Calculated properties

We ran PET-MAD-S 1.6 (machine-learned potential) on orthorhombic ordered GaP0.4As0.4Sb0.2 (space group Imm2) and found that its formation energy per atom is -0.40 eV/atom. When zinc-blende InP (space group F-43m) is calculated with AM05 (remark: doubtful: it includes the strain energy of another functional's geometry), the formation energy per atom is -0.21 eV/atom. When it is measured, the formation enthalpy is -0.39 eV/atom (298 K, thermochemical tables). We ran LDA on monoclinic ordered Sn0.25Ge0.25Si0.5O2 (space group C2) and found that its formation energy per atom is -2.31 eV/atom. We ran PBEsol on monoclinic Pd3Ir2PtGe3 (space group Pm) and found that its formation energy per atom is -0.34 eV/atom.